[DFT (LDA)] Co6HfZr2Si6 (C2/m), under uniaxial strain of -0.75% in the [100] direction: density of states within about 0.4 eV of the Fermi level = 0.560 states/eV per atom, energy relative to the unstrained cell = 0.737 meV/atom, uniaxial stress, positive in tension = -2.276 GPa
[DFT-PBE] Sr2TlAsI2 (P-6m2): formation energy = -1.17 eV/atom
[GW (G0W0@PBEsol)] boron arsenide (BAs) (F-43m), lattice fixed to that of BP: calculated band gap = 1.59 eV [observed: unstrained BAs (cubic, F-43m): band gap = 1.81 eV]
[PET-OMat-S (machine-learned potential)] ZrSnS4 (Cmmm): volume = 23.7 Å³/atom
[DFT-r2SCAN] cubic calcium stannate (remark: doubtful): hole mass (harmonic mean over directions) = 1.034 m_e
[DFT (LDA)] MoCo3 (Pm-3m): magnetic moment = 0.00 μB/atom
[r2SCAN+rVV10] NbWS2Te2 (P-6m2), applied [11-20]–[0001] shear of +0.75%: mean distance to the nearest neighbour = 2.617 Å, shortest distance from S to its first shell of neighbours = 2.447 Å, longest distance from S to its first shell of neighbours = 2.448 Å
[DFT (LDA)] ordered Cd0.5Zn0.5SnO2 (P4mm), P = 6 GPa: electron effective mass = 0.79 m_e
[PET-OMAD-S (machine-learned potential)] WSn3O8 (Pmmm), +1% biaxial strain in (100), no Poisson relaxation: energy relative to the unstrained cell = 2.652 meV/atom, mean in-plane stress, positive in tension = 3.421 GPa
[DFT-PBEsol] TlRbH2 (P4/mmm), lattice fixed to that of CsRbH2: mean distance to the nearest neighbour = 3.124 Å, mean distance from the Tl site to its 8 nearest neighbours = 3.108 Å
[r2SCAN+rVV10] CdSnO2 (P4mm): hole mass (harmonic mean over directions) = 0.732 m_e
[SevenNet-l3i5 (machine-learned potential)] montroydite (mercuric oxide) (Pnma) (remark: doubtful: it includes the strain energy of another functional's geometry): formation energy = -0.26 eV/atom [observed: formation enthalpy = -90.83 kJ/mol (montroydite (red, orthorhombic), 298.15 K)]
[PET-OMat-S (machine-learned potential)] FeAlO3 (R32), P = 6 GPa: volume = 9.4 Å³/atom [observed: FeAlO3 (Pna21) at ambient pressure: volume = 9.85 Å³/atom (298 K, diffraction)]
[DFT-PBEsol] cubic cobalt(II,III) oxide: volume = 9.1 Å³/atom [observed: volume = 9.43 Å³/atom (301 K, diffraction)]
[PBE+D3(BJ)] HfZrSnS6 (P3m1), under biaxial strain of -2% in the (0001) plane: hole mass (harmonic mean over directions) = 0.373 m_e, energy relative to the unstrained cell = 9.763 meV/atom, mean in-plane stress, positive in tension = -3.556 GPa
[DFT-PBE] InAl2Sb3 (Cm), Cm order with 44% unlike pairs: volume = 32.2 Å³/atom